HfScCo4Si4 in Cmmm by PET-OMAD-S (machine-learned potential) → isotropic aggregate V_S 3.696 km/s, Θ_D (elastic) 519.1 K
α-Zr, at 3 GPa by GGA-PBEsol → Θ_D (elastic) 249.8 K; vs measured: Zr (P63/mmc) at ambient pressure: Debye temperature = 291 K (low-temperature value)
wurtzite LiI by GGA-PBEsol (remark: without LO-TO splitting) → highest Γ-point phonon frequency 309 cm^-1; vs measured: LiI (Fm-3m): highest zone-centre phonon = 144 cm⁻¹ (film, far-infrared transmission)
Nb2ZrTiN4 in P4mm, cell parameters taken from Hf2ZrTiN4 by GGA-PBEsol → theoretical band gap E_g 0.00 eV
ZrAl2 in P6/mmm by r²SCAN → density 4.481 g/cm3, mean NN distance 2.696 Å, a 4.402 Å, c lattice constant 3.206 Å, mean bond length between the Al site and its 3 nearest neighbours 2.541 Å; vs measured: ZrAl2 (P63/mmc): density = 4.561 g/cm³ (X-ray density)
zinc-blende AlP in F-43m by GGA-PBEsol → average lattice thermal conductivity at 300 K 85.21 W/(m K), mean κ_lat of the monoisotopic crystal at T = 300 K 85.21 W/(m K); vs measured: thermal conductivity = 0.9 W/(cm K) (zincblende)
HfTiC in R3m by GGA-PBEsol → Θ_D (elastic) 406.8 K
ZrTi3N2 in Amm2 by r²SCAN → heat of formation -1.41 eV atom⁻¹